Computed values

When a 2D sheet of rhombohedral indium monoselenide (space group R3m) (3-layer) is calculated with PBE+D3(BJ), the ionisation energy is 5.5 eV.
When a 2D sheet of rhombohedral chromium tribromide (2-layer) is calculated with LDA, the ionisation energy is 6.3 eV.
When a 2D sheet of trigonal WSSe (space group P-3m1) (1-layer-thick film) is calculated with vdW-DF-cx (remark: doubtful), the ionisation energy is 5.9 eV.
We ran PBE on the (100) surface of ZrO2 (space group P42/nmc) (3.6 Å film) and found that its ionisation energy is 6.3 eV.
We ran HSE06 on a 2D sheet of 2H-tin disulfide (1-layer-thick film) and found that its ionisation energy is 7.4 eV. In experiments on SnS2 (P-3m1), the ionisation energy is 6.44 eV (single crystal, 300 K, slight surface contamination, possible band bending, XPS).
When the (110) aluminum antimonide surface (8.7 Å thick) is calculated with LAK, the ionisation energy is 5.1 eV. Experimentally, the (110) surface of AlSb (F-43m) has an ionisation energy of 5.15 eV (single crystal, (110) face, photoelectric threshold).
We ran PBEsol on the (110) cubic potassium hexafluorosilicate surface (8.6 Å thick) and found that its ionisation energy is 8.3 eV.
We ran r2SCAN on the (11-20) rhombohedral MgZn3O4 surface (space group R3m) (4.8 Å thick) and found that its ionisation energy is 5.8 eV.
We ran r2SCAN on the (100) tetragonal lithium thiophosphate surface (space group I-42m) (13.9 Å thick) and found that its ionisation energy is 6.0 eV.
When the (11-20) surface of SnGeSSe (space group R3m) (8.0 Å film) is calculated with r2SCAN+rVV10, the ionisation energy is 4.9 eV.
When the (11-20) surface of InGaAlP3 (space group P3m1) (8.0 Å film) is calculated with revPBE, the ionisation energy is 5.4 eV.
We ran rev-vdW-DF2 on a 2D sheet of hexagonal boron nitride (space group P-6m2) (3-layer) and found that its ionisation energy is 6.0 eV.
When a sheet of Ga2TeSe (space group R3m) (2 layers) is calculated with PBE+D3(BJ) (remark: doubtful), the ionisation energy is 4.8 eV.
We ran LDA on the (001) monoclinic yttrium niobate surface (space group P2/c) (10.5 Å thick) and found that its ionisation energy is 7.3 eV.
We ran PBE+D3 on a 2D sheet of rhombohedral gallium(II) sulfide (space group R3m) (2-layer) and found that its ionisation energy is 5.8 eV. Experiment gives GaS (P63/mmc) an ionisation energy of 6.5 eV (ultraviolet photoemission in ultrahigh vacuum).
We ran PBEsol+D3(BJ) on the (11-20) surface of GaAlAsSb (space group R3m) (10.5 Å film) and found that its ionisation energy is 4.9 eV.
We ran HSE06@PBE on the (10-10) surface of 2H-SiC (space group P63mc) (10.7 Å film, hydrogen-capped) and found that its ionisation energy is 5.5 eV.
When the (101) beta-BaZn2As2 surface (11.7 Å thick) is calculated with PBEsol, the ionisation energy is 4.5 eV.
We ran PBEsol on the (110) surface of SnGe (space group F-43m) (10.8 Å film, hydrogen-capped) and found that its ionisation energy is 4.4 eV.
We ran PBEsol on the (11-20) rhombohedral germanium monosulfide surface (space group R3m) (22.6 Å thick) and found that its ionisation energy is 4.7 eV. Experimentally, GeS (orthorhombic (GeS-type, Pnma)) has an ionisation energy of 5.7 eV (photoemission).
When the (0001) surface of Ga2Se3 (space group P6122) (16.0 Å film) is calculated with PBEsol, the ionisation energy is 5.8 eV.
We ran PBEsol on the (100) orthorhombic SnSiGe2 surface (space group Pmn21) (8.2-Å-thick slab passivated with hydrogen) and found that its ionisation energy is 4.5 eV.
We ran RPBE+D3(BJ) on the (0001) beta-silicon nitride surface (7.3 Å thick) and found that its ionisation energy is 5.9 eV.
We ran PBE on the (11-20) trigonal PdTeSe surface (space group P3m1) (3.9 Å thick) and found that its ionisation energy is 4.3 eV.